When tetragonal LiHg2InSe2S2 (space group P-4) is calculated with HSE06, the calculated band gap E_g is 1.5 eV.
We ran rev-vdW-DF2 on tetragonal Hf3Ge2 (space group P4/mbm) (+6.75% [001]/[110] shear strain) and found that its calculated band gap E_g is 0.0 eV. In experiments on unstrained Hf3Ge2 (P4/mbm), the band gap is 0 eV (metallic, no gap).
When MgHgTe2 (space group C2/c) is calculated with r²SCAN, the calculated band gap E_g is 1.8 eV.
When tetragonal indium nitride (space group P42/mnm) (-0.5% (001) biaxial strain) is calculated with HSE06, the calculated band gap E_g is 0.9 eV. In the lab, unstrained InN (P63mc) shows a band gap of 0.7 eV (300 K, direct).
We ran HSE06 on hexagonal Ga4SbP3 (space group P63mc) and found that its calculated band gap E_g is 1.3 eV.
When orthorhombic Y4PtAl3 (space group Pmm2) (-1.5% (010) biaxial strain) is calculated with LDA, the calculated band gap E_g is 0.0 eV.
We ran HSE06 on monoclinic ferric vanadate (space group C2/m) (remark: not the ground state) and found that its calculated band gap E_g is 2.1 eV. Experiment gives FeVO4 (P-1) an optical gap of 2.1 eV.
When monoclinic Bi2GaSbTe6 (space group Pm) (ordered, space group Pm, 30% unlike pairs) is calculated with HSE06 (remark: doubtful: the cells may differ in a second way, such as a distortion that only some of them made, so their differences needn't come from the stated change), the calculated band gap E_g is 0.2 eV.
We ran PBEsol on rock-salt rubidium fluoride and found that its calculated band gap E_g is 5.6 eV. In experiments on RbF (Fm-3m), the optical gap is 9.5 eV (lowest absorption peak).
When Cu4Hg2SiGeS8 (space group Amm2) is calculated with HSE06, the calculated band gap E_g is 1.4 eV.
We ran HSE06 on trigonal Y2STeH2 (space group P-3m1) (keeping the La2STeH2 lattice) and found that its calculated band gap E_g is 2.4 eV.
We ran LDA on hexagonal Ti6NiS2 (space group P-62m) and found that its calculated band gap E_g is 0.0 eV.
We ran vdW-DF3-opt1 on Pd8Li (space group I4/mmm) and found that its calculated band gap E_g is 0.0 eV.
When Hf2C (space group P-3m1) is calculated with LDA, the calculated band gap E_g is 0.0 eV.
We ran WC on tetragonal RuRh2In3 (space group I4/mmm) (+2.25% equibiaxial strain in (001), other strain components zero) and found that its calculated band gap E_g is 0.0 eV.
We ran TPSS on plattnerite (lead dioxide) (+1% equibiaxial strain in (110), other strain components zero) and found that its calculated band gap E_g is 0.0 eV. In the lab, unstrained PbO2 (β, P42/mnm) shows an optical gap of 1.7 eV.
When monoclinic Mg3CdZnSeTe4 (space group Cm) is calculated with GW (G₀W₀@r²SCAN), the calculated band gap E_g is 2.6 eV.
When AgCu2MnSe4 (space group Fmm2) is calculated with OFR2, the calculated band gap E_g is 0.0 eV.
When tetragonal Ba2CuNi3P8 (space group P-4m2) (uniaxial strain ε = -2.4% along [110]) is calculated with r²SCAN, the calculated band gap E_g is 0.0 eV.
We ran r²SCAN on CsIF (space group I4/mmm) and found that its calculated band gap E_g is 2.1 eV.
When C14H8O2 (space group P21/c) is calculated with rev-vdW-DF2, the calculated band gap E_g is 2.1 eV.
When orthorhombic TiPtSi2 (space group Pmmm) (uniaxial strain ε = -1% along [010]) is calculated with BLYP, the calculated band gap E_g is 0.0 eV.
We ran HSE06 on Ti3HfSSe7 (space group Cm) (on the lattice of Sn3HfSSe7) (remark: doubtful: the cells may differ in a second way, such as a distortion that only some of them made, so their differences needn't come from the stated change) and found that its calculated band gap E_g is 0.9 eV.
We ran HSE06+D3 on C6H16B2Cl4N2 (space group P-1) (+1.5% biaxial strain in the (001) plane) and found that its calculated band gap E_g is 7.4 eV.